Calculated properties

AlB3N4 [P-6m2], at 0.5 GPa by GW (G0W0@PBE) => calculated Eg^dir 4.138 eV
ζ-Ta₄C₃ by PBE+D3(BJ) => mean density of states in a window of roughly ±0.2 eV centred on EF 0.289 states/eV per atom
TlGaS₂, freestanding sheet, biaxially strained in plane by +2% by r²SCAN => E_strained − E_unstrained 5.931 meV/atom, avg. in-plane σ2D (tension > 0) 1.607 N/m
marcasite-type OsAs₂ by MACE-MPA-0+D3(BJ) (machine-learned potential) => arithmetic mean of the Voigt and Reuss shear moduli 138.5 GPa, E_Hill 342.9 GPa, isotropic Poisson ratio (VRH) 0.238, longitudinal sound velocity vl (polycrystalline) 5.986 km/s, transverse sound velocity vt of the polycrystalline aggregate 3.512 km/s, Debye temperature (elastic) 453.0 K
alpha-Sr₂VO₄ [I4/mmm, no. 139] by PBEsol => average volume per atom 12.8 Å³ per atom; vs lab value: volume 13.22 Å³/atom (diffraction)
hexagonal close-packed Ta by r²SCAN => average volume per atom 18.5 Å³ per atom; vs lab value: Ta (P-421m): volume 18.44 Å³/atom (295 K, diffraction)
trigonal YbIn₂Sb₂ [P3̄m1, no. 164] by PBEsol => average volume per atom 29.9 Å³ per atom
cubic Ga₃AlN₄ [P4̄3m, no. 215] by GFN1-xTB (tight binding) => average volume per atom 12.8 Å³ per atom
ThCr2Si2-type BaFe₂As₂, biaxially strained by -0.5% in the (001) plane by PET-MAD-S 1.6 (machine-learned potential) => E_strained − E_unstrained 0.429 meV/atom, mean in-plane stress σ∥ (positive = tensile) -0.674 GPa
α-Si3N4 [P31c], +2.4% biaxial strain in the (11-20) plane by HSE06@PBE => calculated Eg^dir 6.048 eV; vs lab value: unstrained Si3N4 (P31c): optical gap 5.6 eV (powder, diffuse reflectance edge)
beta-Y2Si2O7 [C2/m], +0.5% uniaxial strain along [010] by PBE => E_strained − E_unstrained 0.124 meV/atom, σ (uniaxial, tension positive) 0.564 GPa
trigonal K₂PtC₂ [P3̄m1, no. 164], [112̄0] axis strained uniaxially by +1% by PBE => average volume per atom 24.7 Å³ per atom
hexagonal Hf₃Ge₂ [P6₃/mmc, no. 194] by PET-OMAD-S (machine-learned potential) => average volume per atom 21.6 Å³ per atom
rhombohedral Mg₂GeSiO₆ [R3, no. 146], biaxially strained by -0.5% in the (0001) plane by r²SCAN => average electron effective mass 0.42 mₑ
ZrTaNb2N4 [P-6m2], -1.5% uniaxial strain along [0001] by rev-vdW-DF2 => average volume per atom 10.9 Å³ per atom
zinc blende HgSe, under biaxial strain of +4.5% in the (001) plane, other dimensions fixed by PET-OMAD-S (machine-learned potential) => E_strained − E_unstrained 34.15 meV/atom, mean in-plane stress σ∥ (positive = tensile) 3.818 GPa